Relaxed structures from a DFT study of interstitial Pd in Pb2ZrTiO6 (R3m)

They can include metastable forms and reference structures, such as a clean host or a free molecule. Learned potentials proposed many of the starting structures, and made any amorphous part.

A periodic cell (O78Pb26PdTi13Zr13, charge +4), relaxed in r2SCAN:
131
Lattice="11.4679 -3.3105 4.7477 8.6009 1.6552 -9.4954 2.867 8.2762 9.4954" pbc="T T T"
O 9.989 2.4 -7.647
Ti 8.646 1.667 -6.259
O 15.72 0.712 -5.341
O 10.047 0.812 -5.331
O 7.197 0.874 -5.304
O 12.875 0.891 -5.309
O 8.691 3.345 -5.336
Pb 11.533 3.36 -4.776
Zr 11.429 0.107 -3.872
Zr 17.289 0.06 -3.85
Zr 8.647 4.98 -3.899
O 15.717 -0.969 -2.99
O 17.093 1.782 -2.866
O 7.144 4.047 -2.889
O 10.155 4.156 -2.873
O 12.92 -0.907 -2.816
O 18.755 -0.832 -2.845
O 5.734 1.74 -2.847
O 11.461 1.801 -2.84
O 12.863 4.119 -2.843
Pb 14.447 1.692 -2.476
Pb 8.626 1.786 -2.452
Pb 11.642 6.562 -2.468
Ti 14.36 -1.643 -1.47
Ti 5.761 3.338 -1.521
Ti 11.521 3.325 -1.481
Ti 17.237 3.333 -1.496
O 14.408 0.052 -0.653
O 8.605 0.011 -0.551
O 18.603 2.446 -0.556
O 4.304 2.542 -0.553
O 7.154 2.487 -0.557
O 10.006 2.575 -0.568
O 15.732 2.574 -0.58
O 11.512 4.999 -0.57
O 17.268 4.971 -0.552
O 10.03 7.425 -0.566
O 12.915 7.489 -0.561
O 2.928 0.004 -0.542
O 12.888 2.481 -0.534
Pb 0.108 0.031 -0.062
Pb 11.535 -0.042 -0.087
Pb 8.733 4.908 -0.077
Pb 14.415 4.976 -0.143
Pb 17.264 0.022 -0.048
Pb 5.74 0.084 -0.04
Zr 14.366 1.645 0.849
Zr 2.884 1.706 0.858
Zr 8.618 1.66 0.878
Zr 11.492 6.661 0.863
O 12.869 0.67 1.837
O 15.882 0.758 1.839
O 11.332 -1.569 1.879
O 4.381 0.818 1.901
O 7.092 0.761 1.882
O 10.151 0.823 1.874
O 8.571 3.406 1.883
O 14.319 3.384 1.906
O 19.933 3.44 1.875
O 2.69 3.454 1.88
O 10.02 5.679 1.875
O 15.7 5.705 1.865
O 7.309 5.757 1.874
O 13.022 5.789 1.865
O 18.662 5.818 1.95
O 11.416 8.394 1.88
Pb 8.811 -1.571 2.221
Pb 11.396 3.303 2.222
Pb 17.351 3.404 2.246
Pb 14.432 -1.612 2.269
Pb 5.878 3.38 2.266
Pb 8.697 8.41 2.265
Pb 14.466 8.402 2.257
Ti 14.22 4.916 3.068
Ti 11.523 0.004 3.225
Ti 5.727 0.055 3.239
Ti 20.178 4.921 3.191
Ti 8.631 5.035 3.231
O 17.237 1.706 4.119
O 12.826 4.175 4.084
O 20.067 6.645 4.149
O 12.878 -0.901 4.159
O 10.018 -0.774 4.172
O 5.817 1.65 4.22
O 11.557 1.642 4.17
O 4.251 4.104 4.211
O 9.997 4.097 4.195
O 7.146 4.202 4.156
O 18.599 4.259 4.187
O 8.646 6.645 4.16
Pb 17.8 6.802 4.243
O 15.659 4.129 4.297
O 14.314 6.58 4.255
Pb 8.584 1.704 4.684
Pb 14.416 1.729 4.656
Pb 5.786 6.677 4.663
Pb 11.542 6.662 4.663
Zr 11.413 3.273 5.511
Pd 15.654 5.743 5.509
Zr 17.293 3.241 5.595
Zr 5.78 3.344 5.611
Zr 8.631 8.297 5.603
O 15.807 2.255 6.593
O 10.018 2.377 6.636
O 7.316 2.534 6.628
O 13.134 2.674 6.56
O 11.642 5.047 6.593
O 5.697 5.085 6.62
O 10.107 7.322 6.619
O 7.099 7.399 6.593
O 12.781 7.478 6.604
O 17.072 4.994 6.716
O 4.396 7.416 6.655
Pb 8.567 5.016 7.033
Pb 11.527 -0.009 7.054
Pb 13.842 4.755 7.148
Ti 14.402 1.602 7.953
Ti 5.748 6.663 7.983
Ti 11.4 6.729 7.959
O 14.419 3.393 8.829
O 12.865 0.962 8.901
O 7.174 5.752 8.876
O 10.064 5.801 8.92
O 12.938 5.784 8.865
O 18.671 5.792 8.896
O 15.851 5.925 9.089
Pb 11.409 3.333 9.439
Zr 8.583 5.002 10.341
Zr 14.399 4.967 10.378
O 12.806 4.071 11.334
O 8.484 6.715 11.402

A periodic cell (O36Pb12PdTi6Zr6), relaxed in r2SCAN with forces of up to 0.11 eV/Å left:
61
Lattice="5.7339 -6.621 -4.7477 -2.867 8.2762 -4.7477 5.7339 6.621 4.7477" pbc="T T T"
O 4.168 2.382 -7.568
Ti 2.821 1.602 -6.197
Pd 4.205 4.025 -6.199
O 4.222 0.78 -5.257
O 1.424 5.779 -5.325
O 7.222 5.824 -5.334
O 5.637 -1.712 -5.187
O 4.404 5.846 -5.103
O 2.501 3.037 -4.926
Pb 0.07 3.389 -4.855
Pb 6.165 3.099 -4.734
Zr 5.749 -0.018 -3.864
Zr 2.861 4.951 -3.882
Zr 8.654 4.977 -3.853
Pb 5.246 -3.081 -2.948
O 8.468 6.722 -2.864
O 7.169 -0.967 -2.774
O 4.181 -0.847 -2.82
O 5.735 1.735 -2.814
O 6.984 4.238 -2.775
O 1.184 4.297 -2.822
O 2.733 6.714 -2.827
O 1.41 9.042 -2.798
O 7.153 9.043 -2.762
O 4.116 9.07 -2.833
O 4.159 4.014 -2.646
Pb 2.955 1.763 -2.515
Pb 5.853 6.502 -2.52
Pb 0.124 6.717 -2.498
Pb 8.751 1.607 -2.41
Ti 8.57 -1.695 -1.535
Ti 0.023 3.358 -1.538
Ti 2.942 8.242 -1.538
Ti 2.8 -1.614 -1.441
Ti 5.717 3.275 -1.444
O 1.506 2.58 -0.566
O 7.155 7.189 -0.59
O 8.629 -0.022 -0.497
O 4.389 2.29 -0.511
O 10.119 2.365 -0.497
O 7.187 2.517 -0.537
O 1.394 7.442 -0.514
O 4.272 7.446 -0.533
O 2.796 9.892 -0.484
O 2.88 -0.043 -0.441
O 5.578 4.876 -0.406
O 4.359 12.372 -0.434
Pb 2.982 5.005 -0.155
Pb 5.553 0.003 -0.105
Pb 11.288 -0.015 -0.063
Pb 8.509 5.027 -0.107
Zr 8.513 1.593 0.876
Zr 2.808 1.709 0.893
Zr 5.737 6.65 0.911
O 3.273 3.573 1.682
O 8.588 3.38 1.895
O 5.81 8.44 1.851
O 7.181 5.698 1.977
O 4.161 5.99 1.973
O 4.247 10.65 2.033
Pb 5.656 3.326 2.248

A periodic cell (O78Pb26PdTi13Zr13), relaxed in r2SCAN:
131
Lattice="11.4679 -3.3105 4.7477 8.6009 1.6552 -9.4954 2.867 8.2762 9.4954" pbc="T T T"
O 9.934 2.462 -7.615
Ti 8.672 1.619 -6.297
O 7.167 0.842 -5.315
O 10.063 0.82 -5.346
O 12.957 0.764 -5.301
O 8.59 3.286 -5.286
Pb 11.361 3.436 -4.858
Zr 11.445 -0.042 -3.886
Zr 17.225 0.062 -3.882
Zr 8.627 5.033 -3.862
O 17.654 1.913 -3.092
Pb 13.918 1.986 -2.952
O 15.719 -0.934 -2.868
O 18.715 -0.862 -2.88
O 11.461 1.756 -2.911
O 10.095 4.069 -2.86
O 12.79 4.143 -2.924
O 12.972 -0.878 -2.826
O 5.796 1.716 -2.829
O 7.076 4.184 -2.832
Pb 8.658 1.609 -2.416
Pb 11.513 6.717 -2.444
Ti 17.217 3.297 -1.551
Ti 14.282 -1.698 -1.471
Pd 15.711 0.715 -1.515
Ti 5.739 3.301 -1.476
Ti 11.435 3.351 -1.49
O 2.801 0.004 -0.566
O 8.519 0.008 -0.58
O 7.208 2.538 -0.558
O 10.055 2.453 -0.557
O 12.923 2.507 -0.646
O 18.732 2.56 -0.626
O 17.146 4.982 -0.594
O 12.91 7.424 -0.56
O 10.065 7.506 -0.585
O 4.372 2.412 -0.519
O 11.443 4.965 -0.549
O 15.877 2.559 -0.442
O 14.017 -0.269 -0.229
Pb 5.741 -0.009 -0.067
Pb 11.518 0.043 -0.066
Pb 14.356 4.941 -0.061
Pb 17.627 -0.232 0.018
Pb 8.589 4.96 -0.033
Zr 14.365 1.619 0.842
Zr 2.876 1.641 0.859
Zr 8.604 1.653 0.89
Zr 11.473 6.628 0.876
Zr 17.207 6.604 0.859
O 11.666 -1.517 1.817
O 14.319 3.42 1.833
O 4.342 0.678 1.872
O 10.049 0.685 1.901
O 7.03 0.822 1.855
O 12.713 1.002 1.916
O 2.996 3.397 1.873
O 8.637 3.413 1.878
O 20.132 3.452 1.866
O 7.207 5.702 1.887
O 12.957 5.738 1.901
O 18.7 5.708 1.876
O 9.901 5.804 1.851
O 15.653 5.785 1.868
O 11.459 8.39 1.877
O 15.756 0.732 1.986
Pb 14.384 -1.594 2.246
Pb 8.593 -1.656 2.304
Pb 5.739 3.338 2.29
Pb 11.59 3.272 2.264
Pb 17.197 3.267 2.293
Pb 14.424 8.237 2.281
Pb 8.606 8.322 2.301
Ti 5.735 0.012 3.205
Ti 11.482 0.012 3.227
Ti 14.347 4.947 3.228
Ti 8.643 4.979 3.227
Ti 20.064 4.986 3.259
O 10.114 -0.983 4.104
O 15.791 4.135 4.132
O 7.211 -0.758 4.189
O 12.965 -0.727 4.171
O 11.331 1.633 4.231
O 17.154 1.643 4.209
O 5.67 1.652 4.157
O 7.217 4.117 4.189
O 12.939 4.058 4.162
O 18.654 4.097 4.171
O 4.358 4.204 4.162
O 10.082 4.228 4.178
O 8.608 6.637 4.166
O 14.332 6.589 4.203
O 20.014 6.629 4.202
Pb 8.663 1.734 4.626
Pb 14.368 1.617 4.685
Pb 11.435 6.587 4.694
Pb 17.201 6.628 4.712
Pb 5.71 6.677 4.689
Zr 11.494 3.315 5.613
Zr 17.21 3.313 5.612
Zr 5.775 3.398 5.589
Zr 8.583 8.217 5.636
O 7.184 2.302 6.593
O 12.93 2.339 6.645
O 15.629 2.528 6.626
O 9.868 2.706 6.63
O 11.573 5.088 6.604
O 17.192 5.07 6.585
O 4.325 7.306 6.608
O 10.091 7.328 6.611
O 7.023 7.454 6.631
O 12.766 7.493 6.636
O 5.784 5.055 6.671
Pb 11.445 -0.019 6.994
Pb 8.683 4.905 7.035
Pb 14.361 4.878 7.027
Ti 14.331 1.655 7.986
Ti 5.751 6.634 8.016
Ti 11.492 6.619 7.993
O 14.223 3.286 8.932
O 15.782 5.564 8.86
O 10.076 5.727 8.91
O 18.613 5.748 8.923
O 12.933 5.848 8.93
O 13.006 0.721 8.97
O 7.179 5.869 8.968
Pb 11.46 3.352 9.445
Zr 14.33 4.985 10.37
O 12.789 4.189 11.395
O 8.655 6.699 11.376
Pb 14.297 4.987 14.17

A periodic cell (O36Pb12PdTi6Zr6), relaxed in r2SCAN with forces of up to 0.11 eV/Å left:
61
Lattice="5.7339 -6.621 -4.7477 -2.867 8.2762 -4.7477 5.7339 6.621 4.7477" pbc="T T T"
O 4.196 2.679 -7.326
Ti 2.877 1.666 -6.28
O 5.554 -1.627 -5.293
O 2.593 3.369 -5.274
O 4.299 5.748 -5.28
O 7.132 5.844 -5.299
O 1.426 5.928 -5.284
O 4.125 0.906 -5.144
Pb 2.998 -1.577 -4.949
Pb 0.058 3.314 -4.876
Pb 5.79 3.303 -4.883
Pd -1.336 7.304 -4.218
Zr 5.762 0.004 -3.851
Zr 2.891 4.965 -3.929
Zr 8.586 5.042 -3.927
O 7.196 9.108 -2.954
O 4.178 -0.827 -2.896
O 4.305 4.058 -2.861
O 7.044 4.052 -2.895
O 1.487 9.107 -2.894
O 7.225 -0.911 -2.842
O 5.612 1.719 -2.774
O 1.247 4.21 -2.822
O 2.758 6.726 -2.827
O 4.215 9.101 -2.721
Pb 5.602 -3.482 -2.563
Pb 3.052 1.643 -2.572
Pb 8.536 1.951 -2.583
O 8.362 6.646 -2.598
Pb 5.837 6.757 -2.494
Pb 0.353 6.477 -2.384
Ti 2.873 -1.69 -1.643
Ti 8.471 -1.66 -1.531
Ti 0.004 3.321 -1.535
Ti 5.686 3.383 -1.511
Ti 2.886 8.343 -1.491
O 3.079 0.159 -0.66
O 4.326 12.166 -0.701
Pb 10.932 0.236 -0.567
O 9.963 2.489 -0.589
O 5.657 5.055 -0.6
O 6.997 7.615 -0.552
O 8.545 -0.012 -0.528
O 4.245 2.644 -0.509
O 7.108 2.564 -0.546
O 1.357 7.504 -0.505
O 4.179 7.506 -0.453
O 2.65 9.939 -0.524
O 1.314 2.564 -0.45
Pb 5.503 -0.037 -0.113
Pb 3.011 4.969 -0.053
Zr 2.777 1.662 0.848
Zr 8.45 1.693 0.843
Zr 5.766 6.66 0.842
O 8.733 3.433 1.849
O 2.952 3.432 1.892
O 4.254 5.757 1.92
O 7.231 5.767 1.91
O 4.222 10.632 1.897
O 5.717 8.375 1.965
Pb 5.513 3.351 2.234

A periodic cell (O36Pb12PdTi6Zr6), relaxed in r2SCAN with forces of up to 0.12 eV/Å left:
61
Lattice="5.7339 -6.621 -4.7477 -2.867 8.2762 -4.7477 5.7339 6.621 4.7477" pbc="T T T"
O 4.283 2.384 -7.522
Ti 2.851 1.631 -6.278
O 1.523 5.891 -5.355
O 7.02 5.602 -5.261
O 4.267 5.775 -5.302
O 5.871 -1.728 -5.193
O 4.215 0.749 -5.243
O 2.816 3.264 -5.226
Pb 5.731 3.483 -4.827
Pd -0.021 5.155 -4.151
Zr 2.774 4.925 -3.875
Zr 8.612 5.014 -3.92
Zr 5.724 0.019 -3.83
O 4.261 -0.96 -2.875
O 7.197 4.001 -2.864
O 4.53 4.241 -2.92
O 2.872 6.714 -2.858
O 8.51 6.733 -2.873
O 1.495 9.057 -2.851
O 7.27 -0.777 -2.777
O 5.693 1.759 -2.82
O 4.259 9.034 -2.816
O 7.263 9.179 -2.822
Pb 2.701 1.695 -2.558
Pb 5.665 6.46 -2.564
Pb 5.701 -3.29 -2.501
Pb 8.487 1.78 -2.509
O 1.808 3.926 -2.375
Pb 0.017 7.072 -2.346
Ti 2.812 -1.572 -1.614
Ti -0.015 3.343 -1.56
Ti 8.544 -1.632 -1.507
Ti 5.681 3.291 -1.515
Ti 2.868 8.307 -1.521
O 4.026 12.653 -0.736
O 2.93 -0.01 -0.563
O 7.121 2.434 -0.573
O 10.005 2.473 -0.592
O 4.224 2.602 -0.564
O 5.807 4.969 -0.568
O 7.145 7.445 -0.592
Pb 5.743 9.441 -0.611
O 2.95 9.93 -0.567
O 8.622 -0.058 -0.474
O 1.277 2.261 -0.465
O 4.277 7.417 -0.536
O 1.457 7.499 -0.49
Pb 2.689 4.94 -0.237
Pb 5.697 -0.086 -0.072
Pb 8.609 5.021 -0.14
Zr 2.821 1.712 0.805
Zr 8.573 1.687 0.812
Zr 5.666 6.57 0.874
O 2.777 3.435 1.842
O 7.344 5.849 1.788
O 5.834 8.399 1.808
O 8.542 3.404 1.905
O 4.391 10.757 2.004
O 4.359 5.668 2.07
Pb 5.62 3.364 2.261
Pb 5.671 6.715 4.613

A periodic cell (O36Pb12PdTi6Zr6, charge +3, atomic moments summing to 0.9 μB), relaxed in r2SCAN with forces of up to 0.11 eV/Å left:
61
Lattice="5.7339 -6.621 -4.7477 -2.867 8.2762 -4.7477 5.7339 6.621 4.7477" pbc="T T T"
O 4.149 2.53 -7.568
Pb 2.99 4.814 -7.219
Ti 2.965 1.642 -6.266
O 5.842 -1.625 -5.253
O 2.921 3.34 -5.269
O 4.309 0.872 -5.231
O 1.27 5.723 -5.173
O 4.218 5.93 -5.229
O 7.018 5.857 -5.094
Pb 5.777 3.099 -4.885
Pb 0.048 3.679 -4.588
Zr 8.619 4.928 -3.897
Zr 2.888 4.954 -3.884
Zr 5.643 -0.084 -3.819
Pb 5.794 6.022 -2.895
O 7.265 -0.781 -2.828
O 0.095 1.778 -2.785
O 5.821 1.758 -2.81
O 1.381 4.15 -2.781
O -1.283 4.205 -2.793
O 4.432 4.156 -2.805
O 7.1 4.154 -2.784
O 2.838 6.739 -2.818
O 8.625 6.742 -2.83
O 4.226 9.135 -2.783
O 4.24 -0.868 -2.655
O 1.477 9.085 -2.747
O 7.185 9.126 -2.739
Pb 8.415 1.452 -2.587
Pb 2.629 1.527 -2.527
Pb 0.005 6.507 -2.43
Pd 5.699 8.343 -1.619
Ti 2.883 -1.659 -1.548
Ti 8.627 -1.683 -1.546
Ti 5.666 3.213 -1.45
Ti 2.727 8.245 -1.512
Ti -0.008 3.252 -1.436
O 4.205 12.45 -0.553
O 2.688 0.004 -0.504
O 8.447 0.056 -0.534
O 4.297 2.526 -0.454
O 10.082 2.535 -0.453
O 1.469 2.578 -0.487
O 7.157 2.555 -0.493
O 5.821 4.979 -0.519
O 1.414 7.51 -0.45
O 4.251 7.517 -0.468
O 7.173 7.533 -0.489
O 2.81 9.958 -0.522
Pb 8.314 4.909 -0.171
Pb 5.906 -0.16 -0.137
Pb 2.69 4.825 -0.139
Zr 8.644 1.716 0.744
Zr 2.904 1.606 0.867
Zr 5.645 6.591 0.889
O 8.436 3.449 1.895
O 7.265 5.863 1.887
O 2.739 3.422 1.956
O 4.227 5.786 2.046
Pb 5.889 3.167 2.252
Pb 5.862 6.456 4.616

A periodic cell (O78Pb26PdTi13Zr13, charge +3, atomic moments summing to 0.9 μB), relaxed in r2SCAN:
131
Lattice="11.4679 -3.3105 4.7477 8.6009 1.6552 -9.4954 2.867 8.2762 9.4954" pbc="T T T"
O 9.898 2.474 -7.653
Ti 8.581 1.581 -6.276
O 8.627 3.311 -5.359
O 12.942 0.73 -5.315
O 15.721 0.741 -5.335
O 7.181 0.852 -5.275
O 10.072 0.86 -5.345
Pb 11.514 3.197 -4.83
Zr 11.394 -0.038 -3.901
Zr 17.269 -0.027 -3.897
Zr 8.676 4.883 -3.931
O 12.964 -0.887 -2.877
O 15.668 -0.835 -2.896
O 5.697 1.726 -2.906
O 11.475 1.734 -2.897
O 17.161 1.75 -2.881
O 7.084 4.075 -2.906
O 10.163 4.086 -2.885
O 12.822 4.09 -2.877
O 18.709 -0.894 -2.841
Pb 8.563 1.515 -2.483
Pb 11.549 6.454 -2.489
Pb 14.347 1.615 -2.44
Ti 14.281 -1.726 -1.501
Ti 5.709 3.212 -1.493
Ti 11.436 3.248 -1.523
Ti 17.204 3.266 -1.546
O 2.83 -0.025 -0.588
O 8.586 -0.033 -0.577
O 14.333 -0.014 -0.601
O 7.14 2.415 -0.594
O 4.268 2.459 -0.579
O 10.016 2.465 -0.587
O 12.903 2.482 -0.583
O 15.735 2.529 -0.555
O 11.493 4.938 -0.587
O 17.17 4.974 -0.617
O 10.011 7.411 -0.551
O 12.856 7.448 -0.603
O 18.54 2.527 -0.44
Pb 17.181 -0.273 -0.194
Pb 11.388 -0.105 -0.075
Pb 5.724 -0.023 -0.093
Pb 14.295 4.785 -0.131
Pb 8.549 4.898 -0.094
Zr 2.863 1.598 0.844
Zr 8.583 1.604 0.848
Zr 14.244 1.584 0.844
Zr 11.448 6.564 0.856
O 15.868 0.799 1.83
Pb 17.235 2.642 1.767
O 2.739 3.396 1.832
O 8.54 3.395 1.829
O 14.298 3.385 1.837
O 20.051 3.376 1.846
O 7.273 5.785 1.809
O 13.026 5.758 1.832
O 11.384 -1.587 1.853
O 12.781 0.734 1.878
O 4.354 0.761 1.895
O 7.053 0.775 1.876
O 10.117 0.815 1.87
O 9.96 5.693 1.872
O 15.702 5.781 1.904
O 18.651 5.776 1.907
O 11.514 8.351 1.87
Pb 8.438 8.175 2.223
Pb 8.596 -1.758 2.288
Pb 14.283 -1.809 2.252
Pb 11.351 3.175 2.256
Pb 5.769 3.279 2.266
Pb 14.305 8.182 2.276
Pd 17.173 4.997 3.049
Ti 11.458 -0.053 3.225
Ti 5.732 -0.01 3.174
Ti 8.587 4.938 3.204
Ti 14.179 4.936 3.19
Ti 20.18 4.923 3.194
O 17.223 1.604 4.128
O 4.253 4.095 4.14
O 12.846 4.126 4.148
O 7.11 4.155 4.114
O 8.572 6.609 4.142
O 12.865 -0.867 4.158
O 9.99 -0.802 4.171
O 5.72 1.62 4.163
O 11.466 1.627 4.173
O 9.978 4.093 4.168
O 15.71 4.17 4.19
O 18.637 4.178 4.178
O 14.231 6.605 4.155
O 20.126 6.606 4.152
Pb 14.3 1.577 4.649
Pb 8.605 1.589 4.679
Pb 5.692 6.556 4.665
Pb 11.413 6.564 4.674
Pb 17.202 7.025 4.819
Zr 5.719 3.263 5.57
Zr 11.436 3.257 5.6
Zr 17.166 3.282 5.573
Zr 8.573 8.2 5.61
O 9.945 2.418 6.649
O 15.69 2.374 6.589
O 7.268 2.48 6.59
O 13.023 2.511 6.583
O 5.677 5.051 6.575
O 11.484 5.053 6.578
O 4.349 7.417 6.616
O 7.011 7.412 6.585
O 10.092 7.383 6.625
O 12.751 7.442 6.612
O 17.245 5.025 6.652
Pb 11.598 -0.185 6.965
Pb 8.539 4.82 6.953
Pb 14.245 4.848 6.983
Ti 14.337 1.622 7.943
Ti 5.678 6.577 7.952
Ti 11.453 6.566 7.96
O 12.829 0.886 8.879
O 14.325 3.294 8.89
O 7.14 5.787 8.87
O 10.038 5.77 8.9
O 12.923 5.797 8.869
O 18.674 5.84 8.897
O 15.776 5.79 8.966
Pb 11.466 3.102 9.363
Pb 2.906 8.184 9.423
Zr 8.579 5.019 10.195
Zr 14.295 4.914 10.33
O 12.746 4.076 11.33
O 8.586 6.725 11.299

A periodic cell (O36Pb12PdTi6Zr6, charge +2), relaxed in r2SCAN:
61
Lattice="5.7339 -6.621 -4.7477 -2.867 8.2762 -4.7477 5.7339 6.621 4.7477" pbc="T T T"
O 4.179 2.514 -7.603
Pd 4.279 -0.84 -6.412
Ti 2.824 1.747 -6.275
O 4.259 0.848 -5.273
O 2.798 3.292 -5.261
O 4.292 5.755 -5.332
O 7.136 5.796 -5.306
O 5.691 -1.734 -5.241
O 1.365 5.782 -5.221
Pb 5.832 3.239 -4.866
Pb 0.115 3.458 -4.857
Zr 8.543 4.955 -3.984
Zr 5.751 -0.011 -3.923
Zr 2.964 4.94 -3.897
Pb 0.527 6.906 -3.062
O 5.668 1.728 -2.875
O 1.339 4.119 -2.857
O 7.072 4.056 -2.864
O 2.892 6.723 -2.879
O 4.219 9.083 -2.854
O 7.15 -0.936 -2.833
O 4.16 -0.804 -2.788
O 4.374 4.054 -2.823
O 8.598 6.685 -2.814
O 7.194 8.948 -2.802
O 1.494 9.087 -2.803
Pb 5.946 -3.203 -2.548
Pb 3.052 1.568 -2.535
Pb 8.674 1.726 -2.456
Pb 5.795 6.699 -2.456
Ti 2.925 -1.657 -1.552
Ti 0.098 3.234 -1.552
Ti 5.702 3.316 -1.551
Ti 8.645 -1.636 -1.528
Ti 2.926 8.286 -1.509
O 4.301 2.417 -0.588
O 10.055 2.399 -0.558
O 4.298 7.403 -0.579
O 2.76 -0.055 -0.456
O 8.457 -0.017 -0.53
O 1.404 2.437 -0.541
O 7.136 2.47 -0.532
O 5.709 4.926 -0.509
O 1.492 7.435 -0.525
O 7.157 7.426 -0.537
O 2.849 9.915 -0.536
O 4.293 12.369 -0.533
Pb 5.989 0.107 -0.195
Pb 0.229 0.047 -0.135
Pb 2.905 5.116 -0.108
Pb 8.171 4.762 0.027
Zr 8.697 1.629 0.859
Zr 2.917 1.738 0.86
Zr 5.716 6.681 0.878
O 8.531 3.367 1.947
O 2.812 3.453 1.875
O 4.123 5.842 1.89
O 5.666 8.415 1.877
O 7.14 5.733 1.984
O 4.305 10.714 1.96
Pb 5.872 3.268 2.266

A periodic cell (O36Pb12PdTi6Zr6, charge +4), relaxed in HSE06 with forces of up to 0.10 eV/Å left:
61
Lattice="5.7339 -6.621 -4.7477 -2.867 8.2762 -4.7477 5.7339 6.621 4.7477" pbc="T T T"
O 4.123 2.57 -7.613
O 2.996 0.093 -7.513
Ti 2.822 1.654 -6.255
O 4.464 1.001 -5.308
O 2.992 3.345 -5.268
O 5.7 -1.643 -5.225
O 4.31 5.817 -5.215
O 7.142 5.846 -5.214
O 1.367 5.857 -5.224
O 1.692 0.843 -4.964
Pb 5.54 3.192 -4.873
Pb -2.689 8.143 -4.83
Zr 2.784 5.021 -3.991
Zr 5.571 0.021 -3.85
Zr 8.538 4.932 -3.833
O 3.01 6.76 -2.867
O 7.105 -0.846 -2.775
O 3.985 -0.658 -2.831
Pb 2.504 1.05 -2.783
O 5.81 1.79 -2.834
O 4.141 9.187 -2.842
O 1.418 4.14 -2.715
O 7.09 4.137 -2.733
O 4.323 4.152 -2.749
O 1.432 9.025 -2.674
O 7.143 8.99 -2.612
Pb 5.95 -3.472 -2.549
Pb 8.396 1.542 -2.451
Pb 5.529 6.495 -2.512
Pb -0.143 6.489 -2.431
Pb 3.001 11.411 -2.449
Pd 2.874 3.345 -1.608
Ti -0.179 3.284 -1.483
Ti 5.835 3.289 -1.498
Ti 2.813 8.258 -1.504
Ti 2.822 -1.77 -1.426
Ti 8.621 -1.707 -1.369
O 4.436 7.541 -0.59
O 2.669 -0.002 -0.502
O 8.464 -0.003 -0.481
O 4.312 2.532 -0.471
O 7.16 2.522 -0.491
O 1.42 2.565 -0.497
O 5.813 4.983 -0.511
O 2.936 9.902 -0.484
O 4.26 12.422 -0.49
O 10.051 2.488 -0.431
O 1.655 7.281 -0.394
Pb 8.41 4.813 -0.127
Pb 5.571 9.745 -0.078
Pb 5.871 -0.03 -0.045
Pb 2.55 5.184 0.246
Zr 5.568 6.547 0.84
Zr 2.902 1.587 0.906
Zr 8.662 1.599 0.959
O 2.701 3.42 1.933
O 8.475 3.438 1.935
O 4.015 5.803 1.862
O 5.767 8.353 1.934
O 7.095 5.804 2.013
O 4.403 10.739 1.963

A periodic cell (O36Pb12PdTi6Zr6, charge +3, net moment 1 μB), relaxed in HSE06 with forces of up to 0.18 eV/Å left:
61
Lattice="5.7339 -6.621 -4.7477 -2.867 8.2762 -4.7477 5.7339 6.621 4.7477" pbc="T T T"
O 4.188 2.495 -7.598
Pd 1.341 4.092 -6.371
Ti 2.946 1.549 -6.249
O 4.274 0.818 -5.265
O 4.315 5.738 -5.34
O 7.127 5.731 -5.314
O 1.348 5.776 -5.267
O 5.604 -1.695 -5.242
O 2.76 3.231 -5.235
Pb 3.031 -1.589 -4.811
Pb 5.741 3.467 -4.811
Zr 5.76 0.067 -3.867
Zr 2.857 4.953 -3.89
Zr 8.555 5.062 -3.878
O 4.162 -0.809 -2.855
O 4.308 4.013 -2.883
O 7.042 4.119 -2.862
O 2.854 6.7 -2.869
O 8.585 6.764 -2.854
O 4.184 9.051 -2.914
Pb 6.321 -3.037 -2.793
O 7.184 -0.934 -2.832
O 5.686 1.754 -2.837
O 1.509 9.041 -2.782
O 7.136 9.06 -2.775
O 1.32 4.182 -2.741
Pb 3.057 1.768 -2.519
Pb 8.627 1.784 -2.48
Pb 0.143 6.464 -2.47
Pb 5.755 6.722 -2.401
Ti 8.714 -1.609 -1.503
Ti 2.795 -1.545 -1.503
Ti 0.057 3.31 -1.47
Ti 5.746 3.339 -1.511
Ti 2.811 8.258 -1.539
O 10.002 2.436 -0.59
O 4.261 2.486 -0.576
O 7.122 2.5 -0.566
O 5.582 4.954 -0.551
O 7.218 7.317 -0.555
O 1.472 7.383 -0.557
O 4.259 12.436 -0.555
O 2.781 -0.018 -0.503
O 8.519 -0.043 -0.538
O 1.334 2.472 -0.458
O 4.339 7.513 -0.547
O 2.94 9.894 -0.52
Pb 5.867 -0.077 -0.09
Pb 3.069 4.995 -0.14
Pb 0.139 0.161 -0.045
Pb 5.292 9.711 0.092
Zr 8.537 1.632 0.74
Zr 2.966 1.598 0.877
Zr 5.802 6.58 0.882
O 2.827 3.407 1.845
O 8.576 3.34 1.948
O 7.205 5.642 1.926
O 4.199 5.752 1.895
O 5.694 8.364 1.877
O 4.29 10.675 1.885
Pb 5.864 3.29 2.318
